According to HSE, the (10-10) surface of MgNi3 in P6_3/mmc (8.9 Å film) has a calculated band gap of 0.00 eV.
At the r²SCAN level, Ba3Sn2BiO9 in P-3m1 shows a D(E) averaged from about 0.4 eV below to about 0.4 eV above EF of 0.086 states/eV per atom.
According to GGA-PBEsol, neutral antisite Nb on the Sc sublattice in Ba3Sc2NbO9 in P-3m1 (30-atom cell, from the pure elements) has a defect formation enthalpy ΔHf of -2.94 eV.
At the r²SCAN level, the (101) surface of Ca3Ga2O6 in I4/mmm (3.7 Å film) shows an electron affinity (EA) of 3.11 eV.
At the r2SCAN+D4 level, a neutral vacancy on the Rb sublattice (7-fold site) in glaserite-type Rb3LuP2O8 (42-atom cell, from the pure elements) shows a defect formation enthalpy ΔHf of 4.80 eV.
At the HSE level, an Au dopant on a Cd site in Ag2CdGeS4 in Pna2_1 (1 in 4) shows a calculated largest energy gap near the Fermi level of 1.599 eV and a calculated energy gap between occupied and unoccupied states of 0.000 eV. In the lab, undoped Ag2CdGeS4 (Pna21) shows an optical gap of 2.32 eV (at an unstated temperature, by diffuse reflectance spectroscopy).
At the GGA-PBEsol level, InGaAl3P5 in Imm2 shows a bulk modulus K of 82 GPa.
According to HSE, the (110) surface of InCu3O2 in Cmce (4.6 Å film) has an electron affinity (EA) of 3.24 eV.
According to SOGGA, Ag5Al2 in I4/mmm has a D(E) averaged from about 0.2 eV below to about 0.2 eV above EF of 0.261 states/eV per atom.
According to TM, CdPSe2S in C2/m (remark: doubtful: it includes the strain energy of another functional's geometry) has a ΔEf of -0.38 eV per atom.
According to HSE, a two-dimensional structure of ordered WSe0.5Te1.5 in P2_1/m (2 layers) has a calculated band gap of 1.43 eV.
According to r²SCAN, the (10-10) surface of Hf2Mn3Fe in P6_3/mmc (4.2 Å film) has an average nearest-neighbour interatomic distance of 2.608 angstrom, a distance between the top and bottom atomic planes of the slab of 3.321 angstrom and a shortest interatomic distance of 2.518 angstrom.
At the GGA-PBEsol level, the (010) surface of Ca2LaIr in Pnma (4.8 Å film) shows a calculated band gap of 0.00 eV.
At the HLE16 level, the (100) surface of ordered InP0.8As0.2 in I-4 (18.7 Å film) shows an electron affinity (EA) of 4.33 eV.
According to r2SCAN+rVV10, a neutral vacancy on the Ru sublattice in RuIr3 in P4/mmm (32-atom cell, Ir-rich) has a defect formation enthalpy ΔHf of 2.49 eV.
At the HSE level, a (101) film of PdAuAl4 (about 14 Å thick ({111} on the underlying cubic axes), with In for the outermost Al) shows a work function of 3.84 eV.